{"compound": "InAs", "system": "(001) film, thickness ~14 Å, N replacing the outermost As atoms", "method": "PBEsol", "WF [eV]": 4.6}
{"compound": "Na3PS4", "space_group": "I-43m", "system": "(001) surface, 17.3 Å film", "method": "PBE0@PBE", "calculated VBM–CBM gap [eV]": 4.2, "observed": "bulk Na3PS4 (P-421c): band gap = 4.05 eV (powder, UV-vis diffuse reflectance)"}
{"compound": "orthorhombic ZrHfSi₄(010) surface", "space_group": "Amm2", "system": "slab thickness = 3.7 Å", "method": "PET-OMAD-S (machine-learned potential)", "surface energy γ [J m⁻²]": 2.0}
{"compound": "orthorhombic MgGeN₂(100) surface", "system": "slab thickness = 8.2 Å", "method": "HSE06@PBE", "calculated VBM–CBM gap [eV]": 2.6, "observed": "MgGeN2 (Pna21): band gap = 4.28 eV (film, optical transmittance)"}
{"compound": "NiCuAl2", "space_group": "P4/mmm", "system": "neutral Cu vacancy, 32-atom cell", "method": "PBE", "average outward displacement of the defect's nearest neighbors [Å]": -0.066, "maximum host-atom displacement Δr_max [Å]": 0.066}
{"compound": "trigonal Nb₂S₃Se", "space_group": "P3m1", "system": "neutral Se(S) (site 1 of 3), 24-atom simulation cell, with respect to the elemental phases", "method": "PBE+D3(BJ)", "energy of formation [eV]": 0.4}
{"compound": "orthorhombic ZnCdSeS", "space_group": "I2₁2₁2₁", "method": "PBE", "mean Se–neighbor distance (4 nearest neighbors) [Å]": 2.579}
{"compound": "tetragonal Co₃Ru₂Si₅", "space_group": "P4/mmm", "system": "Ni(Co) (14-fold site), 1-in-12 replacement", "method": "r2SCAN+rVV10", "near-Fermi-level density of states (DOS, window half-width ≈ 0.4 eV) [states/eV per atom]": 0.471}
{"compound": "trigonal NaCs₂Br₃(112̄0) surface", "space_group": "P3̄m1", "system": "slab thickness = 7.1 Å", "method": "PBEsol", "calculated minimum direct band gap [eV]": 3.682}
{"compound": "HfZrCrN3", "space_group": "P3m1", "system": "neutral Cr-on-Zr antisite, 36-atom cell, from the pure elements", "method": "PBE", "energy of formation [eV]": 2.9}
{"compound": "tetragonal Cd₂KRbCl₆", "space_group": "P4/mmm", "method": "HSE06@PBE", "calculated VBM–CBM gap [eV]": 3.0}
{"compound": "AlTaO4", "space_group": "P2/c", "system": "(001) surface, 9.8 Å film", "method": "LDA", "remark": "doubtful: it includes the strain energy of another functional's geometry", "surface energy γ [J m⁻²]": 1.9}
{"compound": "KAg3Se2", "space_group": "C2/m", "system": "neutral Se vacancy (site 2 of 2), 36-atom cell", "method": "PBE", "average outward displacement of the defect's nearest neighbors [Å]": -0.542, "maximum host-atom displacement Δr_max [Å]": 1.065}
{"compound": "CaMgF4", "space_group": "Cmmm", "system": "Li substituting for Mg, 1 in 4", "method": "revPBE+D3(BJ)", "remark": "doubtful: it includes the strain energy of another functional's geometry", "substitutional energy [eV]": 5.2}
{"compound": "PbSnTe2", "space_group": "P4/mmm", "system": "(110) surface, 19.4 Å film", "method": "PBE", "average nearest-neighbor distance [Å]": 3.116, "z_max − z_min of the slab's atomic positions [Å]": 16.50, "separation of the closest pair of atoms [Å]": 3.029}
{"compound": "rhombohedral BiSnSbTe₄", "space_group": "R3m", "system": "sheet, 1 ML", "method": "LDA", "remark": "doubtful", "EA [eV]": 3.9}
{"compound": "ZrPtS2Se2", "space_group": "Pm", "method": "rev-vdW-DF2", "direction-averaged hole mass mh (harmonic mean) [m₀]": 0.715}
{"compound": "trigonal InCuP₂Se₆", "space_group": "P3̄1c", "system": "sheet, 2-layer slab", "method": "PBE+D3(BJ)", "average nearest-neighbor distance [Å]": 2.282, "thickness d from the bottommost to the topmost atom [Å]": 10.09, "average spacing between adjacent layers [Å]": 6.413}
{"compound": "SnGe₄S₇Se₃", "system": "sheet", "method": "PBE", "remark": "doubtful", "valence band maximum below the vacuum level [eV]": 5.9}
{"compound": "rhombohedral HgSnS₂", "space_group": "R3m", "method": "rev-vdW-DF2", "a [Å]": 4.011, "unit-cell parameter c [Å]": 22.61, "D_calc [g/cc]": 6.065, "average nearest-neighbor distance [Å]": 2.607, "average spacing between adjacent layers [Å]": 7.535}
{"compound": "triclinic Hf₂SnSiO₈", "space_group": "P1̄", "method": "PBEsol", "formation enthalpy [eV/atom]": -2.8}
{"compound": "trigonal CuPtCo(112̄0) surface", "space_group": "P3m1", "system": "slab thickness = 5.3 Å", "method": "r2SCAN", "near-Fermi-level density of states (DOS, window half-width ≈ 0.2 eV) [states/eV per atom]": 0.607, "spin polarization P close to the Fermi level [%]": -39.16, "highest spin magnetic moment among all atomic sites [Bohr magnetons]": 2.095}
{"compound": "monoclinic ZnCdMg₂O₄", "space_group": "Cm", "system": "neutral Cd(Zn) (site 2 of 2), 32-site supercell", "method": "r2SCAN", "calculated maximum bandgap in the neighbourhood of the Fermi energy [eV]": 1.919, "calculated gap between the highest occupied and lowest unoccupied levels [eV]": 1.919}
{"compound": "ZnSn₂O₃", "system": "neutral V(O) (next to 1 Sn and 3 Zn) in a sheet, 36-site supercell", "method": "PBE", "remark": "doubtful", "EA [eV]": 2.9}
{"compound": "WMoSe4", "space_group": "Pmmn", "system": "sheet, 3 layers", "method": "r2SCAN+D3(BJ)-ATM", "EA [eV]": 3.9}
{"compound": "tetragonal AlNiPdMn", "space_group": "P4mm", "method": "PBEsol", "remark": "doubtful: it includes the strain energy of another functional's geometry", "formation enthalpy [eV/atom]": -0.4}
{"compound": "β-GaInO₃(100) surface", "system": "slab thickness = 12.7 Å", "method": "HSE06@PBE", "remark": "doubtful: the step to a band edge, which was taken from another method's bands, may not hold here", "valence band maximum below the vacuum level [eV]": 7.9}
{"compound": "orthorhombic W₂Ti", "space_group": "Cmmm", "system": "neutral V(W) (site 3 of 3), 36-site supercell", "method": "PBE", "near-Fermi-level density of states (DOS, window half-width ≈ 0.4 eV) [states/eV per atom]": 0.977}
{"compound": "Sc2GaAlN4", "space_group": "P3m1", "method": "SevenNet-0 (machine-learned potential)", "cell volume per atom [Å³ per atom]": 13}
{"compound": "rhombohedral SbAs", "space_group": "R3m", "system": "neutral V(As), 32-site supercell", "method": "LAK", "near-Fermi-level density of states (DOS, window half-width ≈ 0.4 eV) [states/eV per atom]": 0.251}
{"compound": "tetragonal CuSe", "space_group": "P4/nmm", "system": "sheet, 4-layer slab", "method": "revPBE+D3(BJ)", "near-Fermi-level density of states (DOS, window half-width ≈ 0.2 eV) [states/eV per atom]": 0.678}
{"compound": "tetragonal Zr₃GeO₈", "space_group": "I4̄2m", "system": "neutral V(Zr) (4-fold site), 24-atom simulation cell, with respect to the elemental phases", "method": "SCAN", "remark": "doubtful: it includes the strain energy of another functional's geometry", "energy of formation [eV]": 17.0}